First-principles data

1. antifluorite magnesium methanide, germanium atom occupying a magnesium lattice site, 1 out of 32: optPBE-vdW (remark: doubtful) computed widest DOS gap near the Fermi level EF 0.556 eV
2. vacancy-ordered double perovskite rubidium hexabromotitanate(IV), neutral interstitial bromine, 36-site supercell: HSE06 (remark: doubtful) computed widest DOS gap near the Fermi level EF 1.430 eV, total spin magnetic moment of the cell 1 Bohr magnetons, largest local magnetic moment (spin contribution) 0.355 Bohr magnetons
3. Ruddlesden–Popper Sr3Ti2O7 (space group I4/mmm), Mo substituting for Sr (12-fold site), 16.7% Mo: PBEsol (remark: doubtful) computed widest DOS gap near the Fermi level EF 1.047 eV; vs observed: undoped Sr3Ti2O7 (layered perovskite, I4/mmm): band gap = 3.2 eV
4. Sr2CuCrO3S (space group P4/nmm, tetragonal): HSEsol computed widest DOS gap near the Fermi level EF 2.462 eV, computed energy gap between occupied and unoccupied states 2.462 eV, largest local magnetic moment (spin contribution) 2.481 Bohr magnetons
5. ditantalum pentoxide (space group Pmmn, orthorhombic), rhodium atom occupying a tantalum lattice site, Rh doping level: 12.5%: DD-r²SCANH computed widest DOS gap near the Fermi level EF 2.377 eV, computed energy gap between occupied and unoccupied states 2.377 eV, total spin magnetic moment of the cell 2 Bohr magnetons, largest local magnetic moment (spin contribution) 0.875 Bohr magnetons; vs observed: undoped Ta2O5 (phase not stated): band gap = 4.1 eV (approximate value)
6. Ga2PbBr6 (space group R3, rhombohedral), tin atom occupying a gallium lattice site (site 1 of 2), 1 out of 8: TM computed widest DOS gap near the Fermi level EF 1.727 eV, computed energy gap between occupied and unoccupied states 0.539 eV
7. Li3UO4 (space group I4/mmm, tetragonal): r2SCAN computed widest DOS gap near the Fermi level EF 1.524 eV, computed energy gap between occupied and unoccupied states 1.212 eV
8. Ba2WO5 (space group Pnma, orthorhombic), cerium atom occupying a barium lattice site (site 1 of 2), 1 out of 8: HSE06 (remark: doubtful) computed widest DOS gap near the Fermi level EF 1.818 eV, total spin magnetic moment of the cell 2 Bohr magnetons; vs observed: undoped Ba2WO5 (Pnma): band gap = 3.9 eV (powder, UV-vis diffuse reflectance)